Simulation summary

hexagonal YHSe (space group P6̄m2)
functional: hybrid DFT (HSE06)
formation energy from the elements: -1.63 eV per atom

orthorhombic Cs₂SbICl₅ (space group Cmmm)
functional: HSEsol
V/N: 33.7 Å³ per atom

tetragonal MoFe₂O₆ (space group P4₂/mnm)
functional: r2SCAN+U
V/N: 10.7 Å³ per atom

tetragonal BiSI (bismuth sulfoiodide) (space group I4₁md)
functional: r2SCAN+rVV10
formation energy from the elements: -0.46 eV per atom
observed: BiSI (Pnma): formation enthalpy -116.3 kJ/mol (powder, 298 K, decomposition pressure measurements)

monoclinic Cr₄FeNiS₈ (space group P2/m)
functional: DFT (r2SCAN)
formation energy from the elements: -0.89 eV per atom

monoclinic GaCs₆Sb₃ (space group P2₁/m)
functional: r2SCAN+rVV10
modulus of rigidity (G): 9 GPa
Young's modulus E: 23 GPa

monoclinic Cr₂PbS₄ (space group P2/m)
functional: r2SCAN+rVV10
V/N: 20.8 Å³ per atom

orthorhombic MoVKF₆ (space group Ima2)
functional: r2SCAN+U
remark: the magnetic order is undecided
maximum local magnetic moment: 2.27 μ_B
magnetisation μ0M: 0.22 T
E(lowest non-FM order) − E(FM): -3 meV per magnetic atom

monoclinic Ba₂RbF₅ (space group C2/c)
functional: DFT (r2SCAN)
formation energy from the elements: -3.78 eV per atom

wolframite-type zinc tungstate
functional: DFT (r2SCAN)
incompressibility: 161 GPa
observed: bulk modulus 145 GPa (wolframite)

CsMnBr3 (space group P63/mmc)
functional: DFT (r2SCAN)
formation energy from the elements: -1.62 eV per atom

trigonal Al₂Pd₃Mn (space group P3̄m1)
functional: DFT (r2SCAN)
formation energy from the elements: -0.77 eV per atom